formula & space group & case & method & remark & result & measured \\
\hline
D022 VNi$_3$ & - & - & PBE0 & - & net moment 0.0 μB per atom & - \\
BN & F-43m & - & r²SCANh & without LO-TO splitting & top optical phonon 1061 cm⁻¹ & highest zone-centre phonon 1056 cm⁻¹ (zinc blende (cubic), Raman scattering) \\
rock-salt BaS & Fm-3m & - & r²SCANh & - & elastic constant C33 98.6 GPa; elastic constant C44 19.5 GPa; elastic constant C66 19.5 GPa & - \\
NaInSe2 & R-3m & - & rVV10 & - & energy of formation -0.8 eV per atom & - \\
wurtzite GaN & P6$_3$mc & - & optB88-vdW & - & energy of formation -0.6 eV per atom & formation enthalpy -130 kJ/mol (a quantity whose measured values have been debated) \\
K$_3$Ta$_2$AsS$_{11}$ & Cc & r²SCAN-relaxed geometry & HSE & - & calculated least direct gap 2.86 eV & optical gap 2.21 eV (powder, electronic absorption spectroscopy) \\
CsYHgSe3 & Cmcm & on the r2SCAN+rVV10 structure & QSGW & - & calculated least direct gap 3.27 eV & band gap 2.54 eV (single crystal, (001) face, single-crystal optical absorption) \\
monoclinic CrS & - & - & B3LYP & in its own antiferromagnetic order & net moment 0.0 μB per atom & - \\